Relaxed structures from a DFT study of Cd on Y's site in Y3Al5O12 (Ia-3d)

They can include metastable forms and reference structures, such as a clean host or a free molecule. Learned potentials proposed many of the starting structures, and made any amorphous part.

A periodic cell (Al40CdO96Y23, charge +2, atomic moments summing to 0.9 μB), relaxed in r2SCAN:
160
Lattice="0 0 -12.0104 0 12.0104 0 12.0104 0 0" pbc="T T T"
Al 8.954 1.508 -12.001
Al 3.008 4.508 -12.005
Al 3.103 10.36 -12.001
Al 5.979 12.002 -11.989
O 0.583 7.787 -11.686
O 11.258 10.219 -11.737
O 5.368 1.778 -11.631
O 6.608 4.206 -11.643
O 7.759 0.359 -11.404
O 4.223 5.629 -11.389
O 10.235 6.365 -11.407
O 1.687 11.025 -11.037
O 9.612 2.614 -10.793
O 2.398 3.372 -10.8
O 8.452 8.633 -10.81
O 3.757 9.282 -10.801
Al 11.911 9.018 -10.66
Y 0.007 3.002 -10.488
Al 6.008 2.995 -10.511
Y 6.074 8.955 -10.527
O 11.653 0.593 -10.241
O 0.385 5.41 -10.226
O 6.395 6.608 -10.236
O 5.621 11.395 -10.223
O 1.318 9.978 -9.994
O 3.335 1.207 -9.656
O 8.646 4.782 -9.618
O 2.601 7.296 -9.61
O 9.391 10.797 -9.625
O 7.222 2.388 -9.38
O 4.78 3.583 -9.381
O 10.91 8.466 -9.36
Y 7.506 0 -9.009
Al 9.007 2.995 -9.006
Al 2.991 3.055 -8.997
Al 1.503 6.039 -9.012
Y 4.528 6.008 -9.007
Al 7.53 6.011 -9.017
Y 10.521 5.973 -9.01
Al 3.174 9.002 -9.028
Al 9.034 9.031 -9.018
Al 4.485 11.999 -9.02
Al 10.527 11.999 -9.02
Cd 1.501 0.223 -8.787
O 7.254 9.616 -8.65
O 1.225 2.508 -8.614
O 10.79 3.61 -8.638
O 4.854 8.387 -8.624
O 9.4 1.202 -8.405
O 2.653 4.837 -8.418
O 8.683 7.235 -8.436
O 3.36 10.779 -8.416
O 5.613 0.604 -7.806
O 6.383 5.41 -7.808
O 0.364 6.623 -7.791
O 11.678 11.364 -7.802
Y 6.01 3.001 -7.508
Al 11.993 3.029 -7.481
Al 6.058 9.019 -7.502
Y 12.001 8.963 -7.447
O 2.357 8.678 -7.318
O 3.596 2.638 -7.23
O 8.406 3.362 -7.221
O 9.646 9.39 -7.231
O 10.223 5.633 -6.611
O 4.218 6.401 -6.636
O 7.791 11.64 -6.621
O 1.777 0.395 -6.502
O 11.417 1.78 -6.371
O 0.606 4.229 -6.359
O 6.639 7.793 -6.379
O 5.401 10.226 -6.395
Al 2.984 7.528 -6.062
Al 0.011 0.012 -5.954
Al 6.006 0.003 -6.014
Al 3.02 1.529 -5.98
Y 9.003 1.501 -6.008
Y 3.007 4.524 -6.005
Al 9.011 4.495 -6.003
Al 6.006 6.008 -6.015
Al 12.008 5.997 -6.005
Y 8.996 7.497 -6.007
Y 2.996 10.531 -6.007
Al 9.006 10.509 -6.014
O 6.607 1.788 -5.647
O 5.394 4.222 -5.649
O 11.401 7.806 -5.643
O 0.605 10.22 -5.637
O 4.222 0.372 -5.399
O 7.792 5.628 -5.408
O 1.783 6.399 -5.429
O 10.233 11.639 -5.426
O 2.396 2.651 -4.78
O 9.62 3.361 -4.787
O 3.579 8.656 -4.838
O 8.405 9.377 -4.803
Al 6.003 3.006 -4.515
Y 12.006 3.004 -4.485
Y 6.001 9.003 -4.517
Al 12.005 9.015 -4.501
O 0.351 0.591 -4.172
O 11.649 5.399 -4.224
O 5.633 6.611 -4.233
O 6.368 11.401 -4.227
O 8.63 1.202 -3.6
O 3.365 4.785 -3.611
O 9.381 7.21 -3.629
O 2.618 10.793 -3.598
O 4.79 2.399 -3.377
O 7.221 3.601 -3.382
O 1.208 8.398 -3.382
O 10.79 9.63 -3.381
Y 4.492 0 -3.036
Y 10.484 0.002 -3.003
Al 3.006 3.005 -3.013
Al 9.007 2.995 -3.001
Y 1.501 5.997 -3.013
Al 4.507 5.997 -3.019
Y 7.507 5.995 -3.014
Al 10.506 5.99 -3.012
Al 3 8.996 -3.027
Al 8.996 8.994 -3.02
Al 1.5 12.008 -2.97
Al 7.484 12.004 -2.999
O 7.213 8.396 -2.655
O 10.795 2.372 -2.608
O 1.22 3.58 -2.61
O 4.778 9.613 -2.644
O 2.639 1.218 -2.386
O 9.381 4.776 -2.398
O 3.372 7.213 -2.424
O 8.618 10.784 -2.401
O 6.33 0.572 -1.774
O 5.632 5.38 -1.799
O 11.641 6.585 -1.796
O 0.401 11.41 -1.713
Y 11.993 8.973 -1.551
Al 0.018 2.947 -1.481
Y 6.017 3.002 -1.513
Al 5.994 8.984 -1.524
O 8.374 2.631 -1.216
O 3.613 3.366 -1.204
O 9.599 8.612 -1.25
O 2.42 9.334 -1.222
O 10.158 0.386 -0.622
O 1.794 5.627 -0.612
O 7.8 6.354 -0.614
O 4.103 11.66 -0.543
O 11.434 4.171 -0.353
O 5.414 7.759 -0.398
O 6.561 10.21 -0.376
O 0.645 1.691 -0.331
Y 8.939 10.493 -0.053
Y 3.013 1.564 -0.046
Y 9.012 4.492 -0.006
Al 0.002 5.982 -0.013
Al 6.017 5.989 -0.015
Y 3.02 7.458 -0.036
Al 9.019 7.485 -0.026
Al 11.838 11.992 -0.008

A periodic cell (Al20CdO48Y11, charge +2, net moment 1 μB), relaxed in HSE06 with forces of up to 0.11 eV/Å left:
80
Lattice="6.0052 6.0052 -6.0052 6.0052 6.0052 6.0052 6.0052 -6.0052 -6.0052" pbc="T T T"
O 11.66 0.609 -10.244
Al 9.038 -2.968 -9.019
Al 10.535 -0.007 -9.035
O 13.227 2.499 -8.633
O 9.4 1.202 -8.424
Al 11.983 3.01 -7.498
O 8.44 3.323 -7.212
O 7.806 -0.363 -6.613
O 11.435 1.758 -6.389
O 12.563 4.221 -6.355
O 6.679 -4.302 -6.337
Y 14.943 4.518 -6.052
Al 9.013 -1.49 -5.994
Y 9.024 1.465 -6.033
Al 9.113 4.354 -5.975
Al 11.982 5.999 -5.976
O 6.577 1.798 -5.686
O 10.234 -0.365 -5.4
O 13.763 6.397 -5.422
O 7.692 5 -5.018
O 8.41 -2.638 -4.799
O 14.462 2.658 -4.79
O 9.776 3.269 -4.783
Al 5.903 3.036 -4.656
Y 6.005 -3.005 -4.491
Y 12.081 2.959 -4.496
O 6.382 -0.588 -4.216
O 12.377 0.6 -4.175
O 11.64 5.399 -4.212
O 7.329 3.986 -4.012
O 9.33 7.191 -3.653
O 8.608 1.283 -3.584
O 15.387 4.8 -3.613
O 13.214 8.399 -3.364
O 4.91 2.479 -3.35
Al 8.983 -2.945 -2.992
Y 4.505 -0.029 -3.035
Al 7.487 0.039 -2.993
Y 10.509 0.008 -3
Al 9.181 2.994 -3.012
Al 10.496 5.975 -3.008
Y 13.517 6.006 -3.005
Cd 7.505 6.231 -2.775
O 4.781 -2.386 -2.643
O 10.859 2.373 -2.589
O 13.261 3.591 -2.616
O 8.639 -1.167 -2.406
O 2.688 1.236 -2.411
O 9.357 4.777 -2.4
O 6.318 0.6 -1.77
O 5.69 5.353 -1.817
O 11.624 6.589 -1.803
Al 12.08 2.971 -1.467
Y 11.998 8.98 -1.537
Y 5.994 2.968 -1.439
O 8.334 2.681 -1.306
O 3.638 3.377 -1.197
O 9.585 8.628 -1.245
O 10.156 0.419 -0.639
O 4.098 -0.344 -0.527
O 7.794 6.384 -0.5
O 11.441 4.182 -0.356
Y 3.007 1.564 -0.057
Al 11.832 0.001 -0.01
Al 8.938 1.542 -0.038
Y 9.001 4.523 0.007
Al 6.027 6.01 0.047
Al 12.015 5.998 -0.01
Al 9.038 7.517 0.008
O 11.246 10.236 0.264
O 5.363 1.808 0.377
O 6.607 4.208 0.37
O 10.235 6.367 0.618
O 9.577 2.651 1.176
Al 6.003 3.012 1.514
O 8.634 4.795 2.416
O 4.777 3.602 2.637
Al 9.005 2.994 2.992
Al 7.524 6.017 3.036
O 6.403 5.427 4.282

A periodic cell (Al20CdO48Y11, charge +1), relaxed in HSE06 with forces of up to 0.11 eV/Å left:
80
Lattice="6.0052 6.0052 -6.0052 6.0052 6.0052 6.0052 6.0052 -6.0052 -6.0052" pbc="T T T"
O 11.688 0.625 -10.204
Al 10.52 0.009 -9.016
O 13.228 2.486 -8.643
O 9.389 1.21 -8.411
Al 12.002 3.021 -7.502
O 8.41 3.36 -7.231
O 7.799 -0.362 -6.614
O 6.592 -4.201 -6.38
O 11.405 1.8 -6.374
O 12.61 4.229 -6.363
Al 9.018 -1.496 -6.019
Al 12.032 0.033 -5.986
Y 9.009 1.507 -6.016
Al 9.013 4.502 -6.024
Y 15.016 4.515 -6.008
O 6.604 1.792 -5.66
O 7.789 5.645 -5.492
O 10.243 -0.361 -5.44
O 13.803 6.384 -5.409
O 8.42 -2.638 -4.804
O 14.416 2.662 -4.793
O 9.604 3.375 -4.801
Y 6.032 -2.959 -4.504
Al 5.998 3.001 -4.521
Y 12.012 3.017 -4.512
O 6.378 -0.6 -4.222
O 12.361 0.63 -4.196
O 11.636 5.409 -4.212
O 8.657 1.201 -3.625
O 15.394 4.812 -3.614
O 9.33 7.195 -3.618
O 4.792 2.4 -3.375
O 7.222 3.534 -3.379
O 13.221 8.412 -3.376
Al 3.012 -3.001 -3.001
Al 8.973 -2.964 -2.98
Y 4.508 0.007 -3.009
Al 7.508 0.009 -3.01
Y 10.509 0.012 -3.004
Al 8.974 2.984 -3.037
Al 15.022 3.018 -3.017
Cd 7.51 6.025 -2.998
Al 10.512 6.01 -3.008
Y 13.516 6.014 -3.008
O 4.793 -2.384 -2.643
O 10.773 2.453 -2.643
O 13.222 3.616 -2.642
O 8.657 -1.183 -2.394
O 2.633 1.222 -2.403
O 9.333 4.827 -2.397
O 6.377 0.615 -1.796
O 5.685 5.398 -1.821
O 11.635 6.616 -1.806
Y 6.033 2.97 -1.515
Al 12.002 3.027 -1.507
Y 12.012 9.009 -1.504
O 8.419 2.653 -1.212
O 3.627 3.389 -1.233
O 9.602 8.652 -1.217
O 4.214 -0.359 -0.62
O 10.242 0.378 -0.579
O 7.786 6.382 -0.524
O 11.386 4.238 -0.383
Y 2.971 1.499 -0.052
Al 6 0.001 -0.005
Al 9.017 1.512 0.002
Y 8.979 4.522 0.04
Al 12.006 6.019 -0.008
Al 9.015 7.525 0.007
O 5.38 1.781 0.37
O 6.591 4.217 0.36
O 11.405 10.227 0.357
O 10.22 6.379 0.607
O 9.631 2.634 1.219
Al 5.996 2.994 1.493
O 8.637 4.799 2.391
O 4.767 3.565 2.631
Al 7.506 6.014 2.997
O 6.356 5.391 4.185
Al 6.028 5.989 5.978

A periodic cell (Al20CdO48Y11, charge +1), relaxed in HSE06 with forces of up to 0.25 eV/Å left:
80
Lattice="6.0052 6.0052 -6.0052 6.0052 6.0052 6.0052 6.0052 -6.0052 -6.0052" pbc="T T T"
O 11.636 0.625 -10.196
Al 10.475 0.009 -9.017
O 13.235 2.467 -8.654
O 9.367 1.213 -8.405
Al 12.012 3.015 -7.509
O 8.405 3.368 -7.228
O 7.8 -0.361 -6.61
O 6.586 -4.202 -6.364
O 11.415 1.798 -6.377
O 12.613 4.227 -6.37
Al 9.02 -1.494 -6.017
Al 12.039 0.039 -5.969
Y 9.01 1.512 -6.014
Al 9.006 4.508 -6.016
Y 15.014 4.51 -6.008
O 6.607 1.795 -5.654
O 7.784 5.654 -5.469
O 10.244 -0.358 -5.441
O 13.805 6.383 -5.413
O 8.426 -2.642 -4.805
O 14.41 2.653 -4.794
O 9.604 3.377 -4.798
Y 6.032 -2.943 -4.5
Al 6.007 3.007 -4.513
Y 12.01 3.015 -4.511
O 6.375 -0.602 -4.22
O 12.366 0.627 -4.198
O 11.651 5.402 -4.216
O 8.654 1.198 -3.626
O 15.373 4.808 -3.619
O 9.391 7.201 -3.625
O 4.791 2.404 -3.377
O 7.228 3.553 -3.368
O 13.218 8.417 -3.379
Al 3.004 -2.995 -3.001
Al 8.976 -2.951 -2.977
Y 4.502 0.008 -3.008
Al 7.506 0.009 -3.009
Y 10.515 0.011 -3.006
Al 8.976 2.972 -3.041
Al 15.014 3.011 -3.016
Cd 7.507 6.019 -3.003
Al 10.545 6.011 -3.008
Y 13.508 6.013 -3.009
O 4.792 -2.389 -2.64
O 10.771 2.443 -2.64
O 13.218 3.609 -2.638
O 8.654 -1.18 -2.392
O 2.633 1.22 -2.397
O 9.387 4.827 -2.394
O 6.375 0.619 -1.798
O 5.625 5.394 -1.823
O 11.65 6.623 -1.801
Y 6.034 2.955 -1.517
Al 11.999 3.018 -1.504
Y 12.011 9.012 -1.508
O 8.425 2.658 -1.213
O 3.627 3.394 -1.236
O 9.604 8.65 -1.22
O 4.216 -0.361 -0.612
O 10.244 0.374 -0.577
O 7.783 6.373 -0.55
O 11.387 4.24 -0.386
Y 2.974 1.498 -0.061
Al 6.004 0.001 -0.006
Al 9.02 1.511 0
Y 8.981 4.52 0.046
Al 12.009 6.02 -0.006
Al 9.005 7.52 -0.002
O 6.585 4.218 0.346
O 5.381 1.781 0.375
O 11.414 10.228 0.36
O 10.22 6.382 0.599
O 9.632 2.629 1.223
Al 5.994 3.004 1.492
O 8.638 4.802 2.385
O 4.765 3.578 2.627
Al 7.508 6.013 2.998
O 6.36 5.395 4.187
Al 6.034 5.982 5.962

A periodic cell (Al20CdO48Y11, net moment 1 μB), relaxed in HSE06 with forces of up to 0.20 eV/Å left:
80
Lattice="6.0052 6.0052 -6.0052 6.0052 6.0052 6.0052 6.0052 -6.0052 -6.0052" pbc="T T T"
O 11.657 0.637 -10.235
Al 10.559 -0.001 -9.011
Al 9.015 2.993 -9.007
O 13.235 2.483 -8.632
O 9.395 1.2 -8.406
Al 12.006 3.014 -7.505
O 8.41 3.347 -7.229
O 7.803 -0.377 -6.607
O 6.605 -4.204 -6.401
O 11.403 1.794 -6.374
O 12.611 4.223 -6.365
Al 9.016 -1.516 -6.004
Al 6.008 -0.006 -5.999
Y 9.017 1.489 -6.018
Al 9.012 4.496 -6.028
Y 15.021 4.515 -5.998
O 6.606 1.78 -5.652
O 7.792 5.634 -5.512
O 10.227 -0.378 -5.402
O 13.807 6.381 -5.41
O 8.421 -2.665 -4.794
O 14.415 2.656 -4.787
O 9.609 3.369 -4.803
Y 6.014 -3.031 -4.498
Al 6.001 2.99 -4.512
Y 12.016 3.009 -4.515
O 6.381 -0.616 -4.214
O 12.354 0.619 -4.197
O 11.658 5.403 -4.217
O 8.657 1.19 -3.624
O 15.401 4.803 -3.61
O 9.381 7.187 -3.615
O 4.788 2.397 -3.37
O 7.229 3.52 -3.384
O 13.222 8.393 -3.366
Al 8.968 -2.966 -2.97
Y 4.519 -0.001 -3.006
Al 7.508 0 -3.006
Y 10.507 0 -3.006
Al 3.01 3.011 -3.01
Al 8.968 2.966 -3.041
Cd 7.488 6.005 -3.004
Al 10.553 6.003 -3.005
Y 13.545 6.005 -3.006
O 4.788 -2.398 -2.641
O 10.775 2.454 -2.645
O 13.222 3.616 -2.645
O 8.657 -1.19 -2.387
O 2.633 1.208 -2.409
O 9.379 4.823 -2.396
O 6.38 0.615 -1.797
O 5.652 5.366 -1.781
O 11.658 6.605 -1.794
Y 6.015 3.029 -1.512
Al 12.005 3.025 -1.508
Y 12.016 9 -1.498
O 8.421 2.662 -1.217
O 3.599 3.363 -1.224
O 9.609 8.641 -1.208
O 4.224 -0.369 -0.619
O 10.227 0.376 -0.609
O 7.791 6.376 -0.499
O 11.386 4.225 -0.373
Y 2.962 1.483 -0.056
Al 0.013 -0.006 -0.005
Al 6.008 0.004 -0.012
Al 9.016 1.514 -0.007
Y 8.967 4.52 0.049
Al 6.018 6.01 0
Al 9.012 7.513 0.017
O 5.38 1.778 0.368
O 6.605 4.202 0.391
O 11.403 10.214 0.362
O 10.229 6.373 0.613
O 9.605 2.641 1.217
Al 6 2.978 1.502
O 8.639 4.796 2.403
O 4.77 3.549 2.639
Al 7.497 6.004 3
O 6.348 5.384 4.191

A periodic cell (Al20CdO48Y11, charge -1), relaxed in HSE06 with forces of up to 0.13 eV/Å left:
80
Lattice="6.0052 6.0052 -6.0052 6.0052 6.0052 6.0052 6.0052 -6.0052 -6.0052" pbc="T T T"
O 11.63 0.629 -10.245
Al 10.547 -0.001 -9.011
O 13.231 2.488 -8.635
O 9.383 1.207 -8.417
Al 12.011 3.016 -7.505
O 8.41 3.349 -7.225
O 7.802 -0.365 -6.619
O 6.613 -4.209 -6.384
O 11.402 1.801 -6.374
O 12.612 4.219 -6.356
Al 9.014 -1.503 -6.015
Y 9.012 1.494 -6.01
Al 9.01 4.499 -6.023
Y 15.021 4.506 -6.006
Al 6.017 6.002 -5.998
O 6.605 1.784 -5.659
O 7.79 5.628 -5.494
O 10.222 -0.367 -5.405
O 13.809 6.369 -5.399
O 8.405 -2.626 -4.802
O 14.415 2.653 -4.791
O 9.62 3.367 -4.808
Y 6.021 -3.033 -4.495
Al 6.006 2.987 -4.51
Y 12.008 3.004 -4.499
O 6.375 -0.596 -4.215
O 12.362 0.614 -4.206
O 11.638 5.409 -4.214
O 8.661 1.199 -3.619
O 15.387 4.797 -3.601
O 9.391 7.238 -3.635
O 4.786 2.394 -3.374
O 7.226 3.516 -3.381
O 13.219 8.396 -3.371
Y 4.502 0 -3.006
Al 7.515 -0.001 -3.006
Y 10.513 -0.002 -3.005
Al 3.005 3.004 -3.001
Al 9 3.012 -3.008
Cd 7.508 6.004 -3.005
Al 10.475 6.004 -3.006
Y 13.511 6.004 -3.005
Al 8.999 8.997 -3.004
O 4.787 -2.397 -2.637
O 10.799 2.398 -2.638
O 13.219 3.613 -2.64
O 8.66 -1.2 -2.391
O 2.633 1.21 -2.41
O 9.392 4.769 -2.375
O 6.377 0.594 -1.795
O 5.624 5.376 -1.77
O 11.637 6.6 -1.797
Y 6.018 3.033 -1.52
Al 12.007 3.009 -1.502
Y 12.006 9.006 -1.509
O 8.404 2.626 -1.21
O 3.597 3.354 -1.213
O 9.619 8.639 -1.205
O 4.225 -0.37 -0.611
O 10.222 0.366 -0.604
O 7.79 6.381 -0.519
O 11.417 4.212 -0.354
Al 6.005 0.004 0
Y 2.991 1.486 0.027
Al 9.015 1.504 0.004
Y 8.997 4.519 -0.032
Al 6.017 6.007 -0.013
Al 12.01 5.999 -0.005
Al 9.01 7.509 0.012
O 5.413 1.792 0.348
O 6.614 4.207 0.372
O 11.403 10.209 0.364
O 10.23 6.373 0.605
O 9.605 2.651 1.208
Al 6.002 2.995 1.496
O 8.639 4.794 2.404
O 4.794 3.604 2.632
Al 9.01 3 2.995
Al 7.5 6.004 2.999
O 6.356 5.391 4.2

A periodic cell (Al20CdO48Y11, net moment 1 μB), relaxed in HSE06:
80
Lattice="6.0052 6.0052 -6.0052 6.0052 6.0052 6.0052 6.0052 -6.0052 -6.0052" pbc="T T T"
O 11.677 0.598 -10.183
Al 10.469 0.02 -9.072
O 13.237 2.495 -8.639
O 9.365 1.209 -8.423
Al 12.014 3.013 -7.502
O 8.411 3.352 -7.228
O 7.801 -0.363 -6.62
O 6.602 -4.217 -6.357
O 11.419 1.789 -6.369
O 12.614 4.218 -6.356
Al 9.016 -1.499 -6.029
Y 9.005 1.504 -6.01
Al 9.021 4.497 -6.025
Y 15.011 4.496 -6.014
Al 6.039 5.982 -6.009
Al 12.01 5.994 -5.997
O 6.607 1.783 -5.655
O 10.247 -0.365 -5.455
O 7.804 5.631 -5.491
O 13.803 6.366 -5.397
O 8.415 -2.619 -4.813
O 14.409 2.634 -4.797
O 9.619 3.368 -4.802
Y 6.037 -2.987 -4.492
Al 6.006 2.991 -4.512
Y 12.006 3.015 -4.495
O 6.373 -0.599 -4.22
O 12.374 0.612 -4.185
O 11.633 5.395 -4.208
O 8.658 1.2 -3.628
O 15.37 4.789 -3.624
O 9.395 7.241 -3.643
O 4.793 2.382 -3.376
O 7.217 3.539 -3.366
O 13.217 8.407 -3.378
Y 4.502 -0.01 -3.011
Al 7.517 -0.003 -3.014
Y 10.512 0.009 -2.975
Al 9.005 3.013 -3.012
Cd 7.548 6.026 -3.029
Al 10.475 6.004 -3.005
Y 13.486 6.003 -3.003
O 4.789 -2.4 -2.635
O 10.799 2.394 -2.632
O 13.228 3.598 -2.63
O 8.663 -1.193 -2.391
O 2.642 1.212 -2.392
O 9.385 4.773 -2.373
O 6.382 0.592 -1.796
O 5.538 5.359 -1.767
O 11.633 6.605 -1.8
Y 6.056 2.917 -1.516
Al 12.011 2.998 -1.494
Y 12.006 9.002 -1.51
O 8.412 2.609 -1.211
O 3.646 3.387 -1.233
O 9.618 8.638 -1.217
O 4.231 -0.37 -0.614
O 10.238 0.358 -0.569
O 7.766 6.369 -0.562
O 11.416 4.215 -0.364
Y 3.001 1.49 0.018
Al 9.017 1.493 0.012
Y 9.007 4.501 -0.033
Al 12.005 6.003 -0.011
Al 9.002 7.505 -0.01
Al 6.043 6.034 0.071
O 6.598 4.211 0.34
O 5.412 1.777 0.364
O 11.41 10.212 0.364
O 10.212 6.365 0.59
O 9.623 2.634 1.213
Al 5.999 3.005 1.492
O 8.637 4.794 2.396
O 4.794 3.62 2.627
Al 3.002 3.002 2.998
Al 9.006 3.007 2.993
Al 7.513 6.003 3.018
Al 9.015 8.998 2.994
O 6.363 5.39 4.207

A periodic cell (Al20CdO48Y11, charge +3), relaxed in HSE06 with forces of up to 0.13 eV/Å left:
80
Lattice="6.0052 6.0052 -6.0052 6.0052 6.0052 6.0052 6.0052 -6.0052 -6.0052" pbc="T T T"
O 11.677 0.611 -10.239
Al 10.524 0.007 -9.043
O 13.217 2.507 -8.632
O 9.402 1.203 -8.419
Al 11.971 3.019 -7.49
O 8.433 3.326 -7.211
O 7.805 -0.369 -6.611
O 11.443 1.755 -6.389
O 12.56 4.225 -6.351
O 6.673 -4.306 -6.334
Y 14.944 4.519 -6.05
Al 9.018 -1.492 -5.997
Y 9.015 1.466 -6.03
Al 9.111 4.354 -5.974
Al 11.977 5.994 -5.969
O 6.575 1.796 -5.687
O 10.245 -0.364 -5.421
O 13.762 6.398 -5.42
O 7.692 5.007 -5.006
O 8.419 -2.646 -4.798
O 14.465 2.662 -4.789
O 9.771 3.268 -4.781
Al 5.905 3.036 -4.656
Y 6.011 -2.976 -4.496
Y 12.081 2.962 -4.496
O 6.383 -0.594 -4.22
O 12.385 0.601 -4.178
O 11.63 5.402 -4.205
O 7.329 3.994 -4.003
O 8.606 1.277 -3.588
O 15.396 4.805 -3.606
O 9.26 7.152 -3.613
O 13.214 8.407 -3.373
O 4.914 2.477 -3.349
Al 8.973 -2.933 -2.985
Y 4.512 -0.026 -3.03
Al 7.486 0.036 -2.994
Y 10.508 0.012 -2.992
Al 3.038 3.04 -3.017
Al 9.177 2.978 -3.018
Al 10.495 5.969 -2.998
Y 13.513 6.006 -3.003
Al 15.012 8.999 -3.007
Cd 7.504 6.244 -2.77
O 4.779 -2.379 -2.644
O 10.856 2.371 -2.594
O 13.263 3.589 -2.615
O 8.637 -1.168 -2.404
O 2.691 1.237 -2.41
O 9.345 4.77 -2.396
O 5.755 5.396 -1.858
O 6.323 0.599 -1.766
O 11.616 6.592 -1.8
Al 12.076 2.968 -1.472
Y 12.002 8.986 -1.542
Y 6.009 2.925 -1.443
O 8.34 2.678 -1.302
O 3.656 3.386 -1.204
O 9.575 8.627 -1.249
O 10.164 0.414 -0.634
O 4.094 -0.342 -0.527
O 7.797 6.384 -0.502
O 11.426 4.183 -0.368
Y 3.004 1.562 -0.076
Al 11.84 -0.009 -0.028
Al 8.944 1.535 -0.036
Y 9.001 4.513 0.021
Al 12.016 5.997 -0.012
Al 9.047 7.525 0.013
Al 6.028 6.024 0.062
O 11.253 10.236 0.261
O 5.355 1.802 0.381
O 6.593 4.215 0.355
O 10.231 6.364 0.619
O 9.592 2.639 1.181
Al 5.996 3.013 1.509
O 8.634 4.793 2.406
O 4.763 3.584 2.635
Al 7.529 6.017 3.034
O 6.406 5.425 4.273

A periodic cell (Al20CdO48Y11, charge +3), relaxed in HSE06 with forces of up to 0.10 eV/Å left:
80
Lattice="6.0052 6.0052 -6.0052 6.0052 6.0052 6.0052 6.0052 -6.0052 -6.0052" pbc="T T T"
O 11.692 0.584 -10.191
Al 10.472 0.009 -9.072
Al 9.037 -2.97 -9.034
O 13.245 2.485 -8.64
O 9.381 1.209 -8.421
Al 11.989 3.001 -7.499
O 8.434 3.331 -7.211
O 7.803 -0.367 -6.609
O 11.446 1.743 -6.393
O 12.572 4.214 -6.363
O 6.666 -4.31 -6.317
Al 9.015 -1.486 -5.995
Y 9.015 1.466 -6.034
Al 9.113 4.362 -5.978
Y 14.943 4.518 -6.042
Al 11.984 5.982 -5.976
Al 17.854 5.987 -6.021
O 6.58 1.799 -5.679
O 10.244 -0.365 -5.404
O 13.758 6.404 -5.433
O 7.696 5.01 -4.999
O 8.429 -2.649 -4.802
O 14.452 2.646 -4.797
O 9.767 3.274 -4.784
Al 5.903 3.032 -4.647
Y 6.015 -2.977 -4.493
Y 12.081 2.97 -4.492
O 6.38 -0.599 -4.216
O 12.382 0.605 -4.154
O 11.663 5.373 -4.211
O 7.327 4.001 -3.993
O 9.41 7.188 -3.686
O 8.6 1.285 -3.588
O 15.364 4.8 -3.639
O 13.214 8.407 -3.371
O 4.911 2.477 -3.34
Al 8.978 -2.891 -2.984
Y 4.503 -0.035 -3.041
Al 7.481 0.043 -2.998
Y 10.511 0.03 -2.974
Al 9.167 2.987 -3.028
Al 10.549 5.952 -3
Y 13.513 6.008 -3.002
Cd 7.506 6.252 -2.764
O 4.789 -2.394 -2.644
O 10.847 2.389 -2.586
O 13.266 3.577 -2.606
O 8.638 -1.149 -2.401
O 2.693 1.239 -2.409
O 9.336 4.822 -2.423
O 6.316 0.595 -1.769
O 5.598 5.32 -1.82
O 11.64 6.596 -1.797
Al 12.075 2.967 -1.462
Y 12.004 8.982 -1.538
Y 6.015 2.89 -1.433
O 8.348 2.695 -1.311
O 9.573 8.623 -1.261
O 3.665 3.406 -1.215
O 10.17 0.419 -0.618
O 4.098 -0.335 -0.527
O 7.77 6.375 -0.527
O 11.428 4.186 -0.363
Y 2.998 1.573 -0.111
Al 8.942 1.542 -0.039
Y 8.998 4.518 0.025
Al 12.014 5.999 -0.007
Al 9.028 7.516 -0.005
Al 6.033 6.025 0.112
O 11.255 10.234 0.272
O 5.347 1.79 0.396
O 6.584 4.208 0.351
O 10.222 6.365 0.605
O 9.59 2.641 1.18
Al 5.998 3.014 1.512
O 8.632 4.795 2.401
O 4.768 3.603 2.634
Al 9.003 2.999 2.994
Al 7.533 6.014 3.046
O 6.413 5.424 4.286

A periodic cell (Al20CdO48Y11, charge +3), relaxed in DD-RSH-CAM with forces of up to 0.12 eV/Å left:
80
Lattice="6.0052 6.0052 -6.0052 6.0052 6.0052 6.0052 6.0052 -6.0052 -6.0052" pbc="T T T"
O 11.685 0.596 -10.238
Al 10.514 0.014 -9.058
Al 9.043 -2.961 -9.028
O 13.219 2.507 -8.632
O 9.4 1.204 -8.435
Al 11.975 3.018 -7.493
O 8.458 3.32 -7.206
O 7.805 -0.365 -6.593
O 11.462 1.754 -6.39
O 12.549 4.22 -6.351
O 6.659 -4.296 -6.331
Al 9.018 -1.492 -5.999
Y 9.019 1.463 -6.034
Al 9.114 4.346 -5.964
Y 14.946 4.52 -6.045
Al 11.977 5.989 -5.968
O 6.555 1.803 -5.692
O 10.251 -0.368 -5.441
O 13.759 6.394 -5.432
O 7.697 4.981 -5.013
O 8.44 -2.652 -4.8
O 14.475 2.659 -4.792
O 9.761 3.26 -4.771
Al 5.901 3.046 -4.664
Y 6.019 -2.969 -4.496
Y 12.077 2.968 -4.496
O 6.381 -0.58 -4.216
O 12.384 0.592 -4.168
O 11.633 5.413 -4.202
O 7.322 3.989 -4.028
O 8.611 1.27 -3.569
O 15.393 4.809 -3.598
O 9.259 7.131 -3.59
O 13.214 8.423 -3.37
O 4.921 2.505 -3.349
Al 8.967 -2.912 -2.978
Y 4.508 -0.031 -3.035
Al 7.481 0.038 -2.992
Y 10.508 0.016 -2.989
Al 9.184 2.964 -3.012
Al 10.508 5.956 -2.991
Y 13.513 6.008 -3.002
Al 15.012 9.003 -3.006
Cd 7.505 6.24 -2.771
O 4.789 -2.396 -2.652
O 10.86 2.388 -2.588
O 13.264 3.577 -2.618
O 8.637 -1.16 -2.414
O 2.694 1.237 -2.421
O 9.337 4.775 -2.41
O 5.756 5.417 -1.877
O 6.316 0.587 -1.767
O 11.621 6.579 -1.801
Al 12.08 2.976 -1.47
Y 12 8.979 -1.543
Y 6.009 2.905 -1.438
O 8.354 2.68 -1.295
O 9.556 8.628 -1.251
O 3.646 3.389 -1.207
O 10.158 0.418 -0.618
O 4.086 -0.341 -0.5
O 7.798 6.384 -0.5
O 11.446 4.184 -0.36
Y 3 1.569 -0.099
Al 11.832 -0.004 -0.042
Al 8.939 1.535 -0.029
Y 8.995 4.513 0.032
Al 12.013 6.003 -0.008
Al 9.046 7.523 0.011
Al 6.04 6.03 0.084
O 6.572 4.211 0.348
O 11.261 10.245 0.254
O 5.363 1.798 0.383
O 10.223 6.356 0.605
O 9.573 2.645 1.18
Al 5.996 3.01 1.508
O 8.635 4.796 2.421
O 4.759 3.567 2.631
Al 7.533 6.018 3.037
O 6.401 5.442 4.268
